Calculated properties

Task: estimate the r2SCAN+rVV10 result for SbOBr (antimony oxybromide) (space group P2₁, No. 4).
Answer: mean atomic volume 21.6 Å3/atom

When CuNbO3F (P-1) is measured, the volume is 12.44 Å³/atom (diffraction).
Task: estimate the DFT-r2SCAN result for CuNbO3F (space group P-1).
Answer: mean atomic volume 12.5 Å3/atom

Task: estimate the r2SCAN+rVV10 result for Ba₂PI (space group R3̄m, No. 166).
Answer: m*_DOS,e 1.12 m_e, smallest principal value of the conduction-band effective mass tensor 0.46 m_e, effective electron mass mn* in the direction of largest mass 0.48 m_e, energy of the next band above the CBM at the same k-point, relative to the CBM 2.06 eV, valence-band DOS effective mass 11.10 m_e and smallest principal effective mass of holes 5.29 m_e

Q: What does DFT-r2SCAN give for KPt3(CN)7 (space group C2)?
A: The mean atomic volume is 18.7 Å3/atom.

Experimentally, RbBF4 (Pnma) has a refractive index of 1.333 (at 589 nm).
Q: What does r2SCAN, of the electrons alone, at long wavelengths give for RbBF₄ (rubidium tetrafluoroborate) (space group F4̄3m, No. 216)?
A: The birefringence Δn is 0.000 and the optical index n is 1.334.

In experiments on BaI2 (Pnma), the density is 5.15 g/cm³ (printed as specific gravity).
Task: estimate the DFT-HSE06 result for BaI₂ (barium iodide) (space group P4/nmm, No. 129).
Answer: computed minimum direct band gap 4.15 eV, mass density 4.83 g/cm³ and energy above the convex hull of competing phases 62 meV atom⁻¹

Task: estimate the r2SCAN+rVV10 result for LuCCl (space group C2/m).
Answer: optical transmission window width above the lowest-energy plasmon 0.21 eV, width of the photon-energy range with indefinite permittivity 2.40 eV, chroma C* 19, lightness L* 66, color coordinate a* -5 and CIELAB b* 19

Task: estimate the r2SCAN+rVV10 result for Au₃CuS₂ (space group R3̄m, No. 166).
Answer: net magnetization 0.00 Bohr magnetons per atom

Q: What does DFT-r2SCAN give for TiBH (space group P6₃/mmc, No. 194)?
A: The mass density is 4.23 g/cm³, the energy above the convex hull of competing phases is 18 meV atom⁻¹, the cohesive energy is 5.22 eV atom⁻¹ and the DOS at the Fermi level is 0.17 per eV per atom.

When K2SrTa2O7 (I4/mmm) is measured, the band gap is 3.8 eV (powder, diffuse reflectance).
Q: What does DFT-HSE06 give for K2SrTa2O7 (space group I4/mmm)?
A: The computed electronic band gap is 3.63 eV.

Task: estimate the DFT-r2SCAN result for AgHg4 (space group Im-3m).
Answer: net magnetization 0.00 Bohr magnetons per atom

Q: What does r2SCAN+rVV10 give for Al₂Os₂CaB (space group P4/mmm, No. 123)?
A: The main component Vzz of the calcium EFG tensor is -2.26 10²¹ V/m², the asymmetry parameter of the electric field gradient at the calcium site is 0.00, the highest nuclear quadrupole resonance frequency of calcium-43 is 0.48 MHz and the calcium-43 nuclear quadrupole coupling constant is 2.23 MHz.

Task: estimate the r2SCAN+rVV10 result for LiBa2Bi3 (space group P4/nmm).
Answer: mass density 7.29 g/cm³, cohesive energy 3.15 eV atom⁻¹ and DOS at the Fermi level 0.219 per eV per atom

Task: estimate the r2SCAN with independent particles and HSE06's gap result for TaTh₂AlO₈ (space group P2, No. 3).
Answer: V-number 43.3

Q: What does r2SCAN, from the optical spectrum give for Li2ZnIn2 (space group I41/amd)?
A: The Drude plasma frequency is 6.47 eV.

Task: estimate the isotropic Eliashberg theory in r2SCAN result for ScBeSi2 (space group I4/mmm).
Answer: isotropic Eliashberg Tc (r2SCAN) 1.4 K

Task: estimate the r2SCAN+rVV10 result for AgSb₂Se₃Cl (space group C2/m, No. 12).
Answer: heat of formation -0.38 eV atom⁻¹

Q: What does r2SCAN+U give for MnZnO₂ (space group P3m1, No. 156)?
A: The mass density is 5.04 g/cm³ and the energy above the convex hull of competing phases is 17 meV atom⁻¹.

Q: What does r2SCAN+rVV10 give for NaGeSbTe₃ (space group P3m1, No. 156)?
A: The min ω_opt(Γ) is 52 cm^-1 and the wavenumber of the highest vibrational mode at the Brillouin zone center with TO–LO splitting is 186 cm^-1.

Task: estimate the r2SCAN+rVV10 result for CaIr2B2 (space group Fddd).
Answer: heat of formation -0.74 eV atom⁻¹

Task: estimate the r2SCAN+rVV10 result for Na2HgS2 (space group P21/c).
Answer: heat of formation -0.91 eV atom⁻¹

Task: estimate the r2SCAN+rVV10 result for Pd6S (space group P-31c).
Answer: mass density 10.54 g/cm³, energy above the convex hull of competing phases 12 meV atom⁻¹, cohesive energy 4.40 eV atom⁻¹ and DOS at the Fermi level 0.58 per eV per atom

Task: estimate the DFT-r2SCAN result for BaZnO2 (space group I-42d).
Answer: total (electronic + ionic) dielectric constant 17.4

Task: estimate the DFT-r2SCAN result for Rb3BaMgSn (space group P4/nmm).
Answer: mean atomic volume 62.3 Å3/atom